Ge2Si (I-4m2), sheared by +3% between the [001] and [110] axes by PBEsol on HSE06 bands with spin–orbit coupling -> μh (300 K, directional average) 4340 cm²/(V s)
wurtzite beryllium selenide (P6_3mc), (11-20) biaxial strain, ε = -1.5% by PBEsol on HSE06 bands with spin–orbit coupling -> μh (300 K, directional average) 370.8 cm²/(V s), average hole drift mobility in the plane of strain at 300 K 423.9 cm²/(V s)
LiYRhBi (F-43m) by PBEsol on HSE06 bands with spin–orbit coupling -> μh (300 K, directional average) 253.0 cm²/(V s)
GaPSiTe (P3m1) by PBEsol on HSE06 bands with spin–orbit coupling -> μh (300 K, directional average) 296.7 cm²/(V s), basal-plane hole mobility at 300 K 144.5 cm²/(V s), out-of-plane (c-axis) hole mobility at 300 K 601.1 cm²/(V s)
BS (boron monosulfide) (P-3m1) by PBEsol on HSE06 bands with spin–orbit coupling (remark: doubtful) -> μh (300 K, directional average) 140.0 cm²/(V s), out-of-plane (c-axis) hole mobility at 300 K 272.5 cm²/(V s)
ordered Sn0.125Ge0.125Si0.75 (P-42m), (001) biaxial strain, ε = +2.4% by PBEsol on HSE06 bands with spin–orbit coupling (remark: doubtful) -> μh (300 K, directional average) 3523 cm²/(V s), average hole drift mobility in the plane of strain at 300 K 2610 cm²/(V s), 300 K hole mobility in the direction normal to the strained plane 5350 cm²/(V s)
3R-molybdenum ditelluride by PBEsol on HSE06 bands with spin–orbit coupling -> μh (300 K, directional average) 63.95 cm²/(V s), basal-plane hole mobility at 300 K 84.31 cm²/(V s), average hole drift mobility in the plane of strain at 300 K 84.31 cm²/(V s)
BSe (boron monoselenide) (P-3m1) by PBEsol on HSE06 bands with spin–orbit coupling (remark: doubtful) -> μh (300 K, directional average) 247.6 cm²/(V s), basal-plane hole mobility at 300 K 136.0 cm²/(V s)
GaAl2BP4 (Pmm2), pressurized to 3 GPa by PBEsol on HSE06 bands with spin–orbit coupling -> μh (300 K, directional average) 327.6 cm²/(V s)
chalcopyrite ZnSiP2 (I-42d), -1% biaxial strain in the (100) plane by PBEsol on HSE06 bands with spin–orbit coupling (remark: doubtful) -> μh (300 K, directional average) 462.1 cm²/(V s), average hole drift mobility in the plane of strain at 300 K 475.2 cm²/(V s), 300 K hole mobility in the direction normal to the strained plane 435.9 cm²/(V s) [observed: unstrained ZnSiP2 (I-42d): hole mobility = 25 cm²/(V s) (295 K)]
TlYS2 (R3m) by PBEsol on HSE06 bands with spin–orbit coupling -> μh (300 K, directional average) 68.86 cm²/(V s), basal-plane hole mobility at 300 K 53.05 cm²/(V s), out-of-plane (c-axis) hole mobility at 300 K 100.5 cm²/(V s)
YGaN2 (P-4m2), uniaxial strain ε = +0.5% along [100] by PBEsol on HSE06 bands with spin–orbit coupling -> μh (300 K, directional average) 42.54 cm²/(V s), μh along the stress axis at 300 K 32.20 cm²/(V s), 300 K mobility of holes averaged over directions perpendicular to the stress 47.71 cm²/(V s)
Ga3P2As (I-4m2) by PBEsol on HSE06 bands with spin–orbit coupling -> μh (300 K, directional average) 339.7 cm²/(V s), basal-plane hole mobility at 300 K 356.4 cm²/(V s), out-of-plane (c-axis) hole mobility at 300 K 306.4 cm²/(V s), average hole drift mobility in the plane of strain at 300 K 356.4 cm²/(V s), 300 K hole mobility in the direction normal to the strained plane 306.4 cm²/(V s)
ordered Sc0.5Al0.5N (P-4m2), (110) biaxial strain, ε = -1% by PBEsol on HSE06 bands with spin–orbit coupling -> μh (300 K, directional average) 54.84 cm²/(V s), average hole drift mobility in the plane of strain at 300 K 64.59 cm²/(V s), 300 K hole mobility in the direction normal to the strained plane 35.34 cm²/(V s)
half-Heusler TaPtGa, uniaxial strain ε = -1% along [110] by PBEsol on HSE06 bands with spin–orbit coupling -> μh (300 K, directional average) 240.8 cm²/(V s), μh along the stress axis at 300 K 224.3 cm²/(V s), 300 K mobility of holes averaged over directions perpendicular to the stress 249.0 cm²/(V s)
SnSiGe2 (P-4m2), -0.75% biaxial strain in the (001) plane by PBEsol on HSE06 bands with spin–orbit coupling (remark: doubtful) -> μh (300 K, directional average) 3673 cm²/(V s), 300 K hole mobility in the direction normal to the strained plane 3307 cm²/(V s)
TaPtAl (F-43m), -1.2% uniaxial strain along [110] by PBEsol on HSE06 bands with spin–orbit coupling -> μh (300 K, directional average) 290.7 cm²/(V s), μh along the stress axis at 300 K 306.2 cm²/(V s), 300 K mobility of holes averaged over directions perpendicular to the stress 283.0 cm²/(V s)
GaAlN2 (I-42d) by PBEsol on HSE06 bands with spin–orbit coupling (remark: doubtful) -> μh (300 K, directional average) 44.77 cm²/(V s), basal-plane hole mobility at 300 K 44.03 cm²/(V s), out-of-plane (c-axis) hole mobility at 300 K 46.25 cm²/(V s) [observed: Al0.5Ga0.5N (alloy, wurtzite, P63mc): hole mobility = 2.7 cm²/(V s) (film, 2.2e+17 carriers per cm³, p-type, Mg-doped, on AlN/sapphire template)]
HfSnS4 (P-3m1) by PBEsol on HSE06 bands with spin–orbit coupling (remark: doubtful) -> μh (300 K, directional average) 18.68 cm²/(V s), basal-plane hole mobility at 300 K 16.44 cm²/(V s), out-of-plane (c-axis) hole mobility at 300 K 23.16 cm²/(V s)
NbSe2H (R3m) by PBEsol on HSE06 bands with spin–orbit coupling (remark: doubtful) -> μh (300 K, directional average) 115.2 cm²/(V s), basal-plane hole mobility at 300 K 141.5 cm²/(V s), out-of-plane (c-axis) hole mobility at 300 K 62.77 cm²/(V s)
SnPtS4 (P-3m1), pressurized to 0.5 GPa by PBEsol on HSE06 bands with spin–orbit coupling (remark: doubtful) -> μh (300 K, directional average) 18.14 cm²/(V s), basal-plane hole mobility at 300 K 14.61 cm²/(V s), out-of-plane (c-axis) hole mobility at 300 K 25.19 cm²/(V s)
B3NP2 (Imm2), uniaxial strain ε = -1.5% along [010] by PBEsol on HSE06 bands with spin–orbit coupling (remark: doubtful) -> μh (300 K, directional average) 728.1 cm²/(V s), 300 K mobility of holes averaged over directions perpendicular to the stress 1017 cm²/(V s)
LiAuH2 (R-3m), uniaxial strain ε = -1.5% along [0001] by PBEsol on HSE06 bands with spin–orbit coupling (remark: doubtful) -> μh (300 K, directional average) 564.0 cm²/(V s), μh along the stress axis at 300 K 119.0 cm²/(V s), 300 K mobility of holes averaged over directions perpendicular to the stress 786.5 cm²/(V s)
HfAuAl (F-43m) by PBEsol on HSE06 bands with spin–orbit coupling (remark: doubtful) -> μh (300 K, directional average) 40.12 cm²/(V s), average hole drift mobility in the plane of strain at 300 K 40.12 cm²/(V s), 300 K hole mobility in the direction normal to the strained plane 40.12 cm²/(V s)
ordered AlP0.75As0.25 (P-4m2) by PBEsol on HSE06 bands with spin–orbit coupling (remark: doubtful) -> μh (300 K, directional average) 129.7 cm²/(V s), basal-plane hole mobility at 300 K 139.9 cm²/(V s), out-of-plane (c-axis) hole mobility at 300 K 109.3 cm²/(V s), average hole drift mobility in the plane of strain at 300 K 139.9 cm²/(V s), 300 K hole mobility in the direction normal to the strained plane 109.3 cm²/(V s)
ordered Zr0.5Ti0.5PtSi (P-4m2), (001) biaxial strain, ε = -3% by PBEsol on HSE06 bands with spin–orbit coupling -> μh (300 K, directional average) 195.3 cm²/(V s), average hole drift mobility in the plane of strain at 300 K 214.5 cm²/(V s), 300 K hole mobility in the direction normal to the strained plane 156.8 cm²/(V s)
LiIrS2 (P-3m1) by PBEsol on HSE06 bands with spin–orbit coupling -> μh (300 K, directional average) 39.70 cm²/(V s), basal-plane hole mobility at 300 K 46.85 cm²/(V s), out-of-plane (c-axis) hole mobility at 300 K 25.41 cm²/(V s)
ordered KMgP0.5As0.5 (P4mm) by PBEsol on HSE06 bands with spin–orbit coupling (remark: doubtful: a label or description may not fit the structure that was computed) -> μh (300 K, directional average) 15.51 cm²/(V s)
ordered Ga0.75Al0.25N (P-43m), uniaxial strain ε = -0.8% along [001] by PBEsol on HSE06 bands with spin–orbit coupling (remark: doubtful) -> μh (300 K, directional average) 59.15 cm²/(V s), μh along the stress axis at 300 K 62.04 cm²/(V s), 300 K mobility of holes averaged over directions perpendicular to the stress 57.70 cm²/(V s)
LiScPtSi (F-43m), -2% biaxial strain in the (001) plane by PBEsol on HSE06 bands with spin–orbit coupling -> μh (300 K, directional average) 176.7 cm²/(V s), average hole drift mobility in the plane of strain at 300 K 186.2 cm²/(V s), 300 K hole mobility in the direction normal to the strained plane 157.5 cm²/(V s)
ordered ZnSn0.5Si0.5N2 (Pm) by PBEsol on HSE06 bands with spin–orbit coupling (remark: doubtful) -> μh (300 K, directional average) 23.99 cm²/(V s)
NbN (niobium nitride) (I4_1md), (001) biaxial strain, ε = +1.2% by PBEsol on HSE06 bands with spin–orbit coupling -> μh (300 K, directional average) 3626 cm²/(V s), average hole drift mobility in the plane of strain at 300 K 4385 cm²/(V s), 300 K hole mobility in the direction normal to the strained plane 2106 cm²/(V s)